First-principles data

[rMS-RPBEl] FePd6Al (P4/mmm): density of states within about 0.4 eV of the Fermi level = 0.752 states/eV per atom, spin polarisation near the Fermi level = -11.04 %, largest spin moment on one atom = 3.439 μB
[r2SCAN] Ca2MgGa3Al4 (P-4m2), neutral Mg-on-Ca antisite, 30-atom cell: density of states within about 0.4 eV of the Fermi level = 0.259 states/eV per atom
[r2SCAN] Co2HfSi2 (I4/mmm), Ti dopant on a Hf site (Ti_{Hf}), 1 in every 5 substituted: density of states within about 0.4 eV of the Fermi level = 0.486 states/eV per atom
[HSE06] Pd9GaSn2 (P4/mmm), Zn substituting for Pd (site 4 of 4), 5.56% Zn: density of states within about 0.4 eV of the Fermi level = 0.179 states/eV per atom
[r2SCAN] AlB2-type zirconium boride: density of states within about 0.4 eV of the Fermi level = 0.098 states/eV per atom
[PBEsol] La2Au3AgSi4 (P-4m2), In dopant on an Au site (In_{Au}) (5-fold site), 1 in every 12 substituted: density of states within about 0.4 eV of the Fermi level = 0.307 states/eV per atom
[LDA] Zr3In2Al (P4/mmm), Sn dopant on an Al site (Sn_{Al}), 1 in every 4 substituted: density of states within about 0.4 eV of the Fermi level = 0.692 states/eV per atom
[PBEsol] TaNb4VC3 (P3m1), Si substituting for C (next to 3 Nb and 3 V), 1 in 12: density of states within about 0.4 eV of the Fermi level = 0.564 states/eV per atom
[r2SCAN] D03 Fe3Ge, Ag dopant on a Fe site (Ag_{Fe}) (next to 4 Fe and 4 Ge), x_Ag = 4.17%: density of states within about 0.4 eV of the Fermi level = 0.681 states/eV per atom, spin polarisation near the Fermi level = -46.23 %, net spin moment of the cell = 55.66 μB, largest spin moment on one atom = 2.760 μB
[MGGAC] TiCu5 (F-43m) (remark: doubtful: the average over energy may be far from the value at the Fermi level itself, and can even change the other way): density of states within about 0.4 eV of the Fermi level = 0.562 states/eV per atom
[MS-B86bl] As2Te5 (C2/m), neutral As antisite on the Te site (As_{Te}) (2-fold site), 35-atom simulation cell: density of states within about 0.4 eV of the Fermi level = 0.253 states/eV per atom
[HSE06] Cr23C6 (Fm-3m), Ga dopant on a Cr site (Ga_{Cr}) (4-fold site), 1 in every 23 substituted: density of states within about 0.4 eV of the Fermi level = 0.566 states/eV per atom
[mTASK] Ta2Fe3Sn (P6_3/mmc), In dopant on a Sn site (In_{Sn}), 1 in every 6 substituted (remark: doubtful: the cells may be in different spin or electronic states, so their differences needn't come from the stated change): density of states within about 0.4 eV of the Fermi level = 0.778 states/eV per atom, spin polarisation near the Fermi level = 23.40 %, net spin moment of the cell = 39.89 μB
[SCAN] TiPdNiAl (F-43m), neutral Ni vacancy, 32-atom cell: density of states within about 0.4 eV of the Fermi level = 0.720 states/eV per atom
[BLYP] gamma′-trinickel aluminide, Re dopant on a Ni site (Re_{Ni}), 1 in every 24 substituted: density of states within about 0.4 eV of the Fermi level = 0.957 states/eV per atom, net spin moment of the cell = 0.004 μB, largest spin moment on one atom = 0.001 μB
[HSE12] gamma-titanium monoaluminide (P4/mmm), Fe dopant on an Al site (Fe_{Al}), x_Fe = 25% (remark: doubtful: the cells may be in different spin or electronic states, so their differences needn't come from the stated change): density of states within about 0.4 eV of the Fermi level = 0.329 states/eV per atom
[WC] ScTe (P63/mmc): density of states within about 0.4 eV of the Fermi level = 0.691 states/eV per atom
[PBEsol+SOC] NpAl2 (Fd-3m): density of states within about 0.4 eV of the Fermi level = 1.790 states/eV per atom, largest spin moment on one atom = 3.367 μB, largest orbital moment on one atom, in size = 2.692 μB; vs observed: ordered moment 1.51 μB (polycrystal, for Np, Mössbauer hyperfine field)
[PBEsol] Pd12Au3Bi (P4/mmm), Ag dopant on a Pd site (Ag_{Pd}) (site 3 of 5), 1 in every 24 substituted: density of states within about 0.4 eV of the Fermi level = 1.035 states/eV per atom
[HSE06] Ti3GaC (R-3m): density of states within about 0.4 eV of the Fermi level = 0.449 states/eV per atom
[PBEsol] Zr3AlS (Cmcm), neutral Al antisite on the Zr site (Al_{Zr}) (15-fold site), 30-atom simulation cell: density of states within about 0.4 eV of the Fermi level = 0.667 states/eV per atom
[SOGGA] Ni2AuSn4 (R-3m), Li dopant on an Au site (Li_{Au}), 1 in every 4 substituted: density of states within about 0.4 eV of the Fermi level = 0.382 states/eV per atom
[r2SCAN] D024 TiPt3 (P6_3/mmc), Fe dopant on a Ti site (Fe_{Ti}) (site 2 of 2), 1 in every 8 substituted: density of states within about 0.4 eV of the Fermi level = 0.509 states/eV per atom, spin polarisation near the Fermi level = -15.24 %, net spin moment of the cell = 5.117 μB, largest spin moment on one atom = 3.659 μB
[PBEsol] YZr2Zn (P4mm), neutral vacant Zn site (Va_{Zn}), 32-atom simulation cell: density of states within about 0.4 eV of the Fermi level = 1.083 states/eV per atom